Calculated properties

Crystal & Space group & System & Functional & Remark & Result & expt. \\
\hline
Pt5Mg & P4/mmm & - & EAM (force field) & - & incompressibility 166 GPa & - \\
Li₂AlCoO₄ & P2/m & - & r²SCAN & - & theoretical band gap E_g 1.97 eV & - \\
corundum-type In₂S₃ & - & - & PET-MAD-S 1.6+D3(BJ) (machine-learned potential) & without LO-TO splitting & highest phonon wavenumber at q = 0 (without LO–TO splitting) 353 cm-1 & In2S3 (beta, I41/amd): highest zone-centre phonon 368 cm⁻¹ (300 K, Raman) \\
LiSr2NSe & P4/mmm & - & r²SCAN & - & cell length a 5.185 Å; lattice parameter c 4.047 Å; density 4.199 g/cc; average nearest-neighbor distance 2.504 Å & - \\
Y6MoO12 & R-3 & +1.5% uniaxial strain along [11-20] & PBEsol & - & theoretical smallest direct gap 2.386 eV & - \\
Nb₅As₂P₃ & P6̄m2 & - & r²SCAN & doubtful & intrinsic resistivity at 300 K 26.9 μΩ-cm & - \\
NbFeAs & F4̄3m & - & r²SCAN & - & conduction-band effective mass 0.31 m₀ & - \\
CdS & R3m & - & r²SCAN & - & theoretical band gap E_g 1.60 eV & CdS (hexagonal (greenockite)): band gap 2.42 eV (direct) \\
Al₆PAs₂Sb₃ & P3m1 & - & r2SCAN+D4 & - & E_f -0.39 eV per atom & - \\
SrPdSn3 & Fmm2 & - & rMS-RPBEl & - & V/N 26.5 Å3/atom & SrPdSn3 (I4mm): volume 25.77 Å³/atom (diffraction) \\
beta-CuCNS & P6₃mc & biaxially strained by -0.5% in the (101̄0) plane & SCAN0 & - & theoretical smallest direct gap 4.449 eV & CuCNS (rhombohedral beta-CuCNS, R3m): smallest direct gap 3.84 eV (film, UV-vis absorption) \\
Nb2Ti2CN3 & P2/m & - & r²SCAN & - & intrinsic resistivity at 300 K 39.0 μΩ-cm & - \\
NiPtAl₂ & I4̄m2 & - & rVV10 & - & D(E) averaged from about 0.2 eV below to about 0.2 eV above E_F 0.250 states/eV per atom; avg. Fermi velocity v_F 7.490 10⁵ m/s & - \\
Zr₆Zn₄InSn & I4/mmm & - & PET-OMAD-S (machine-learned potential) & - & E_f -0.35 eV per atom & - \\
Ag₂TlPO₄ & I4̄2m & - & AM05 & - & min. optical phonon freq. at Γ (imag. as negative) -29.57 cm-1 & - \\
RuRh2Pt & I4/mmm & - & PBEsol & - & E_f -0.01 eV per atom & - \\
ScB₃As₄ & P4̄m2 & - & HSE06 & - & V/N 16.1 Å3/atom & - \\
A15 Nb₃In & - & external pressure of 12 GPa & optB88-vdW & - & D(E) averaged from about 0.2 eV below to about 0.2 eV above E_F 1.458 states/eV per atom & - \\
Ga3AsSb2 & P63mc & - & PET-OMat-S (machine-learned potential) & - & E_f -0.17 eV per atom & - \\
LaRh₂SiAs & I4mm & - & AM05 & - & E_f -1.06 eV per atom & - \\
BaCuAs₂ & Cmcm & - & SevenNet-l3i5 (machine-learned potential) & - & E_f -0.63 eV per atom & - \\
Ga₂AlP₃ & I4̄m2 & - & r²SCAN & - & min. optical phonon freq. at Γ (imag. as negative) 101.5 cm-1; mean κ_lat (T = 300 K) 49.10 W/(m·K); lattice thermal conductivity κ_⊥ (normal to c) at 300 K 52.88 W/(m·K); Tr(κ_L)/3 at 300 K with zero isotopic mass variance 50.76 W/(m·K) & - \\
AlBAs₂ & P4̄m2 & uniaxial strain ∥ [001]: +1.6% & HSE06 & - & theoretical smallest direct gap 1.511 eV & - \\
GaAl₄As₅ & I4̄m2 & - & HLE16 & - & conduction-band effective mass 0.12 m₀ & - \\